Computed values

PBE+D3 gives zinc blende InP (-0.75% strain applied along the [001] axis) a harmonic mean of the directional hole effective masses of 0.119 m0, an energy difference ΔE with respect to the unstrained lattice of 0.235 meV per atom and a uniaxial tensile stress (negative in compression) of -0.382 GPa. Measurements on unstrained InP (F-43m) find a hole mass of 0.64 m_e (density-of-states).
PET-OMAD-S (machine-learned potential) predicts that B2 RhAl (Pm-3m) (at 3 GPa) has a bulk elastic modulus of 204 GPa.
GFN1-xTB (tight binding) gives alpha-Sn (Fd-3m) (+3% biaxial strain in the (001) plane) an energy difference ΔE with respect to the unstrained lattice of 10.89 meV per atom and an average of the two in-plane principal stresses (tension taken as positive) of 1.679 GPa.
DFT-PBE gives rock salt CaO (Fm-3m) a bulk elastic modulus of 106 GPa. In the lab, CaO (Fm-3m) shows a bulk modulus of 105.9 GPa (rocksalt).
GFN1-xTB (tight binding) predicts that ZrTi$_{3}$O$_{8}$ (C222) has a mean atomic volume of 10.8 Å³/atom.
DFT-r2SCAN predicts that rock salt SiC has a DOS within ~0.2 eV of E$_{F}$ of 0.106 states/eV per atom and an energy relative to the P63mc (form 1) phase of 838.9 meV per atom.
DFT-PBEsol predicts that GaAlN2 (P3m1) (+2% biaxial strain in the (11-20) plane, other dimensions held) has a CBM effective mass of 0.21 m0.
DFT-PBEsol gives CaGaO (P4/nmm) (in the unit cell of CaGaN) a product of resistivity and electron mean free path along the c direction of 28.80 10⁻¹⁶ Ω m².
Tersoff (force field) predicts that zinc blende GaAs (F-43m) (at p = 3 GPa) has a mean atomic volume of 21.7 Å³/atom. In experiments on GaAs (F-43m) at ambient pressure, the volume is 22.59 Å³/atom (diffraction).
DFT-PBEsol gives NiSb (P6$_{3}$/mmc) (in the unit cell of NiAs) a θ$_{D}$ from elastic constants of 397.2 K.
PET-OMAD-S (machine-learned potential) gives Pd$_{2}$Cd$_{3}$ (P-3m1) a bulk elastic modulus of 100 GPa.
PET-OMAD-S (machine-learned potential) gives MgZnO2 (R-3m) (+1.5% biaxial strain in the (11-20) plane) an energy difference ΔE with respect to the unstrained lattice of 4.373 meV per atom and an average of the two in-plane principal stresses (tension taken as positive) of 4.811 GPa.
MEAM (force field) gives fcc Ir (Fm-3m) ([001], [110] shear strain component = +5.4%) an energy difference ΔE with respect to the unstrained lattice of 34.81 meV per atom and a shear stress component of 14.60 GPa.
DFT-PBEsol gives α-Zr (P6$_{3}$/mmc) (+2.4% strain along the [11-20] axis, no transverse cell relaxation) a mean NN distance of 3.157 Å, a d$_{min}$(Zr–first shell) of 3.157 Å and a longest Zr bond length in the first coordination shell of 3.258 Å.
PET-OMAD-S (machine-learned potential) predicts that Ca$_{6}$As$_{2}$PI$_{3}$ (C2/m) has a Voigt–Reuss–Hill shear modulus of 19.91 GPa, a Hill Young's modulus E$_{H}$ of 49.19 GPa, a Γ-point frequency of the computational cell's topmost phonon branch of 261.8 cm^-1, a ΔE$_{mix}$ vs. R-3m Ca$_{2}$PI and R-3m Ca$_{2}$AsI of 0.199 meV per atom, a VRH Poisson's ratio of 0.235 and a longitudinal sound velocity v$_{l}$ (polycrystalline) of 3.901 km/s.
DFT (LDA) predicts that CaZn$_{2}$As$_{2}$ (P-3m1) (in the unit cell of CaZn$_{2}$Sb$_{2}$) has a calculated energy gap of 0.00 eV.
PET-MAD-S 1.6 (machine-learned potential) gives MoSiAs (P4/nmm) an E$_{f}$ of -0.30 eV atom⁻¹.
DFT (LDA) gives defect chalcopyrite HgGa2S4 (I-4) a harmonic mean of the directional hole effective masses of 0.349 m0.
DFT-PBEsol gives RbLiO (P4/nmm) (remark: doubtful) a CBM effective mass of 0.40 m0.
DFT-PBEsol gives Ti$_{2}$AlCu (P4mm) (in the unit cell of Ti$_{2}$RuCu) a calculated energy gap of 0.00 eV.
PET-MAD-S 1.6 (machine-learned potential) gives hcp Re (P63/mmc) a mean atomic volume of 14.7 Å³/atom. Experiment gives Re (P63/mmc) a volume of 14.71 Å³/atom (diffraction).
GLLB-SC gives rock salt SrSe (Fm-3m) a calculated energy gap of 4.31 eV. Experimentally, it has a band gap of 3.81 eV (single crystal, optical spectra).
DFT-r2SCAN gives VZr$_{2}$N$_{3}$ (I4/mmm) (remark: not the ground state) a DOS within ~0.2 eV of E$_{F}$ of 0.372 states/eV per atom, a spin polarization ratio near the Fermi energy of 41.47 % and a largest atomic spin magnetic moment of 2.026 Bohr magnetons.
DFT-r2SCAN gives NaLi$_{2}$As (Fm-3m) a wavenumber of the lowest-lying optical phonon at the Brillouin zone centre (negative if imaginary) of 152.6 cm^-1.
DFT-PBEsol gives MgCaO2 (R-3m) a bulk elastic modulus of 132 GPa.
DFT-r2SCAN predicts that rock-salt TiN (Fm-3m) has a resistivity ρ at 300 K of 16.9 uOhm cm. In the lab, it shows a resistivity of 21.7 μΩ cm (fcc, 293 K).
DFT-PBEsol predicts that RuIrCuAl (P4mm) has a wavenumber of the lowest-lying optical phonon at the Brillouin zone centre (negative if imaginary) of 154.1 cm^-1.
DFT-PBEsol gives Al$_{3}$InN$_{4}$ (Cm) a bulk elastic modulus of 181 GPa.
PET-OMAD-S (machine-learned potential) predicts that loellingite FeAs$_{2}$ (remark: without LO-TO splitting) has a highest optical phonon frequency at Γ of 325 cm^-1.
DFT-r2SCAN gives RuS$_{2}$ (P4$_{2}$/mnm) a DOS within ~0.2 eV of E$_{F}$ of 0.355 states/eV per atom.
DFT (LDA) predicts that MoAu (Pm-3m) has a DOS within ~0.4 eV of E$_{F}$ of 1.361 states/eV per atom and a mixing energy relative to Mo and Au in the Im-3m structure of 540.4 meV per atom.
PET-OMat-S (machine-learned potential) predicts that alpha-B (R-3m) has a mean atomic volume of 7.2 Å³/atom. In experiments on it, the volume is 7.32 Å³/atom (diffraction).